Calculated properties

Within hybrid DFT (HSE06), ordered In₀.₈Ga₀.₂P (I4̄m2) is found to have a calculated Eg^dir of 1.48 eV, a calculated band gap in the presence of spin-orbit coupling of 1.44 eV, a crystal density of 4.62 g/cm³ and an E_compound − E_competing phases of 17 meV/atom. In the lab, In0.8Ga0.2P (alloy, F-43m) shows a band gap of 1.54 eV (single crystal, 300 K, direct, absorption).

Within hybrid DFT (HSE06), wolframite-type magnesium molybdate (P2/c) is found to have a calculated Eg^dir of 4.10 eV, a calculated band gap in the presence of spin-orbit coupling of 4.09 eV, a crystal density of 4.70 g/cm³ and an E_compound − E_competing phases of 40 meV/atom. Experiment gives MgMoO4 (C2/m) a band gap of 4.97 eV (single crystal, optical absorption edge).

magnesium orthotellurate (R3) was studied in hybrid DFT (HSE06), where its calculated Eg^dir equals 5.23 eV and its calculated band gap in the presence of spin-orbit coupling equals 5.12 eV.

Within HSE06+D3, gallium(II) sulfide (P2/m) is found to have a calculated Eg^dir of 2.93 eV, a crystal density of 3.99 g/cm³ and an E_compound − E_competing phases of 33 meV/atom. As measured, GaS (P63/mmc) has a smallest direct gap of 2.83 eV (single crystal, 298 K, peak position, possibly excitonic, reflection peak). As measured, GaS (hexagonal (lamellar), P63/mmc) has a density of 3.86 g/cm³.

delafossite AgScO₂ (R3̄m) was studied in hybrid DFT (HSE06), where its calculated Eg^dir equals 4.16 eV.

Within hybrid DFT (HSE06), NaSbTeO₆ (Pnn2) is found to have a calculated Eg^dir of 3.51 eV.

Within r2SCAN+rVV10, indium antimonide is found to have a calculated Eg^dir of 0.08 eV. In experiments on it, the band gap is 0.16 eV.

Within hybrid DFT (HSE06), Cu4MgNb2Te8 (I-4m2) is found to have a calculated Eg^dir of 1.50 eV.

Within hybrid DFT (HSE06), MgGa2GeSb4 (I-4) is found to have a calculated Eg^dir of 0.29 eV.

ZnAu₂O₄ (I4₁/amd) was studied in hybrid DFT (HSE06), where its calculated Eg^dir equals 3.14 eV.

Within r2SCAN+U, GdMo5O8 (P21/c) is found to have a calculated Eg^dir of 1.61 eV.

HgGa₂SiSb₄ (I4̄2m) was studied in hybrid DFT (HSE06), where its calculated Eg^dir equals 0.36 eV.

Within DFT (r2SCAN), Mn₂HF₃ (P4₂/m) is found to have a calculated Eg^dir of 2.27 eV.

Within hybrid DFT (HSE06), NiW₂Se₄Cl₂ (P3̄m1) is found to have a calculated Eg^dir of 1.65 eV.

Within r2SCAN+rVV10, RaZrS₃ (P6₃/mmc) is found to have a calculated Eg^dir of 0.30 eV.

Within hybrid DFT (HSE06), CsZnSb (P6₃/mmc) is found to have a calculated Eg^dir of 1.23 eV.